DFT results

- TlCr5Se8 (No. 12): BEEF-vdW atomic volume 23 Å^3/atom; vs experiment: volume = 20.76 Å³/atom (diffraction)
- scheelite strontium tungsten oxide: r2SCAN+D4 atomic volume 15 Å^3/atom
- DyFeO3 (Pnma): PBE0 atomic volume 11 Å^3/atom; vs experiment: volume = 11.31 Å³/atom (293 K, diffraction)
- L21 Ru2VGe: LAK atomic volume 14 Å^3/atom
- zincblende beryllium monosulfide (No. 216): AM05 atomic volume 14 Å^3/atom
- Tl2BiP2S7 (C2/c): r2SCAN+D4 atomic volume 26 Å^3/atom; vs experiment: volume = 25.30 Å³/atom (175 K, diffraction)
- Heusler Co2TiSn: RPBE atomic volume 14 Å^3/atom; vs experiment: volume = 13.91 Å³/atom (diffraction)
- spinel cadmium thiochromite (No. 227): r2SCAN atomic volume 19 Å^3/atom; vs experiment: volume = 19.05 Å³/atom (diffraction)
- B2 LaMg: r2SCAN0 atomic volume 32 Å^3/atom; vs experiment: volume = 31.05 Å³/atom (diffraction)
- rutile FeF2 (P42/mnm): HSE06 atomic volume 12 Å^3/atom; vs experiment: volume = 12.16 Å³/atom (diffraction)
- ilmenite iron titanium trioxide (No. 148): r2SCAN atomic volume 10 Å^3/atom; vs experiment: volume = 10.53 Å³/atom (diffraction)
- KIO4 (I41/a): PBE+D3 atomic volume 18 Å^3/atom; vs experiment: volume = 17.49 Å³/atom (diffraction)
- colquiriite-type lithium strontium hexafluoroaluminate: rVV10 atomic volume 13 Å^3/atom
- LiYF4 (I41/a): BLYP atomic volume 13 Å^3/atom; vs experiment: volume = 11.93 Å³/atom (diffraction)
- NbS2Cl2 (No. 12): PBE+D3 atomic volume 21 Å^3/atom; vs experiment: volume = 21.75 Å³/atom (diffraction)
- In6S7 (hexaindium heptasulfide) (No. 11): PBE atomic volume 24 Å^3/atom; vs experiment: volume = 22.86 Å³/atom (diffraction)